Calculated properties

Task: estimate the PBE result for AlInN4Sc2 (#10) (biaxial ε_∥ = -3%, (010) plane) (remark: doubtful).
Answer: harmonic mean of the directional hole effective masses 0.676 m₀

Task: estimate the PBE result for NbO8TaV2 (#12) ([100] axis strained uniaxially by -1.5%).
Answer: longest Nb bond length in the first coordination shell 2.017 Å and mean transverse strain ε_trans 0.556 %

Q: What does optB88-vdW give for BaTeF6 (Fdd2) (+2% uniaxial strain along [010], other dimensions held)?
A: The theoretical VBM–CBM gap is 5.23 eV.

Q: What does PBE give for Zn4Sn2SiGeO12 (R3) (at 2.5 GPa)?
A: The harmonic mean of the directional hole effective masses is 2.634 m₀.

Task: estimate the optB88-vdW result for AlB5N6 (#187) (remark: doubtful: it includes the strain energy of another functional's geometry).
Answer: heat of formation -1.06 eV atom⁻¹

Task: estimate the PBE result for a two-dimensional crystal of titanium ditelluride (TiTe2) (+1.2% in-plane biaxial strain).
Answer: N(E) within ~0.2 eV of E_F 0.460 states/eV per atom, E(ε) − E(0) 1.667 meV per atom and average in-plane stress (tensile positive) 0.642 N/m

Task: estimate the MACE-MPA-0 (machine-learned potential) result for Al2NbNi (#119) (+3% [110]/[001] shear strain).
Answer: E(ε) − E(0) 2.015 meV per atom and σ_shear 1.453 GPa

Q: What does PBEsol+U give for Ir4MgO8Zn (#216)?
A: The electron band mass is 0.48 m₀.

Task: estimate the PBE+D3(BJ) result for AgBiPCl (Pmn21) (+1.5% uniaxial strain along [100]).
Answer: longest Bi bond length in the first coordination shell 3.206 Å and mean transverse strain ε_trans -0.495 %

Q: What does PBE0@PBE give for BiO4PSe4Ta2 (#8)?
A: The theoretical minimum direct band gap is 2.996 eV.

Task: estimate the HSE06@PBE result for NaNO2 (Imm2) (+1.5% shear strain between [001] and [100]).
Answer: theoretical VBM–CBM gap 4.40 eV
Experimentally, unstrained NaNO2 (Imm2) has an optical gap of 3.14 eV (293 K).

Q: What does PBE+D3(BJ) give for CuAu-type As2GaIn (under uniaxial strain of +3% in the [110] direction, other dimensions fixed) (remark: without LO-TO splitting)?
A: The highest optical phonon frequency at Γ is 235 cm⁻¹.

Q: What does r2SCAN give for FeAsS (P21/c) (-3% biaxial strain in the (100) plane) (remark: doubtful)?
A: The harmonic mean of the directional hole effective masses is 1.684 m₀.

Q: What does PBE give for TiNbC2 (P4/mmm)?
A: The second-order elastic constant C13 is 110.9 GPa, the second-order elastic constant C33 is 625.5 GPa, the second-order elastic constant C44 is 185.4 GPa, the Voigt-Reuss-Hill Poisson ratio ν_VRH is 0.201, the polycrystalline longitudinal sound velocity is 9.348 km s⁻¹ and the shear sound speed (polycrystalline) is 5.716 km s⁻¹.

Q: What does MACE-MPA-0+D3(BJ) (machine-learned potential) give for bromine trifluoride (BrF3) (#36)?
A: The mean atomic volume is 17.7 Å³ per atom.
In experiments on it, the volume is 16.07 Å³/atom (diffraction).

Q: What does PET-OMAD-S (machine-learned potential) give for CGe2Si2Sn (#44) ([010] axis strained uniaxially by +0.8%)?
A: The E(ε) − E(0) is 0.530 meV per atom and the uniaxial stress (+ tensile, − compressive) is 1.139 GPa.

Q: What does r2SCAN give for CsRb4 (#12) (remark: doubtful)?
A: The DOS(E_F) is 0.803 states/eV per atom.

Task: estimate the PBE result for GaO3Sc (#161).
Answer: electron band mass 0.49 m₀

Task: estimate the MACE-MPA-0 (machine-learned potential) result for Heusler CuRh2Sn (+3.6% biaxial strain in (001), no Poisson relaxation).
Answer: E(ε) − E(0) 36.91 meV per atom and mean in-plane stress σ_∥ (positive = tensile) 9.873 GPa

Q: What does PBEsol give for NbO6RuSr2 (#87) (biaxial ε_∥ = -0.75%, (001) plane)?
A: The total magnetic moment per atom is 0.10 μB per atom.

Task: estimate the LAK result for AuNi3Sn4 (P2/m) (remark: doubtful: it includes the strain energy of another functional's geometry).
Answer: heat of formation 0.00 eV atom⁻¹

Q: What does r2SCAN give for wurtzite zinc sulfide (biaxial ε_∥ = -1%, (0001) plane)?
A: The theoretical VBM–CBM gap is 2.60 eV.
Experimentally, unstrained ZnS (2H, P63mc) has a band gap of 3.91 eV (2 K, gap at Gamma).

Q: What does PBEsol give for Ta4FeTe4Se4 (F-43m) (remark: not the ground state)?
A: The largest on-site spin moment is 2.907 Bohr magnetons.

Q: What does SevenNet-l3i5 (machine-learned potential) give for Fe2Ni2Pd3Pt (#25) (biaxial ε_∥ = -0.8%, (001) plane)?
A: The mean atomic volume is 13.5 Å³ per atom.

Q: What does PET-MAD-S 1.6 (machine-learned potential) give for Ca2CsKP2 (#47)?
A: The bulk modulus B is 27 GPa.

Task: estimate the r2SCAN result for a two-dimensional crystal of Hf3Se8Zr (uniaxial Δa/a_0 = +1.5%, with a the shortest lattice vector).
Answer: electron band mass 0.37 m₀

Q: What does r2SCAN+rVV10 give for Nb2P3Ta (#9) (remark: doubtful: it includes the strain energy of another functional's geometry)?
A: The heat of formation is -1.09 eV atom⁻¹.

Q: What does LDA give for CaGeH2O4 (#122) (at 6 GPa)?
A: The mean atomic volume is 9.4 Å³ per atom.

Task: estimate the mBJ result for phenacite-type germanium nitride.
Answer: theoretical minimum direct band gap 3.621 eV

Task: estimate the PBE result for Bi2RuFeO6 (R3) (+2.4% biaxial strain in the (0001) plane) (remark: not the ground state; doubtful).
Answer: spin polarisation near the Fermi level 30.39 %

Q: What does PBE give for bcc Sn (Im-3m) (at 0.5 GPa)?
A: The calculated density is 7.194 g/cm³, the mean nearest-neighbor separation is 3.290 Å and the minimum pair distance r_min around Sn sites is 3.290 Å.
As measured, Sn (white tin (β, body-centred tetragonal), I41/amd) at ambient pressure has a density of 7.3 g/cm³.

Q: What does PBEsol give for CeNi4Zr (#216) (biaxial ε_∥ = -1%, (001) plane)?
A: The N(E) within ~0.2 eV of E_F is 1.476 states/eV per atom, the E(ε) − E(0) is 1.908 meV per atom and the mean in-plane stress σ_∥ (positive = tensile) is -2.162 GPa.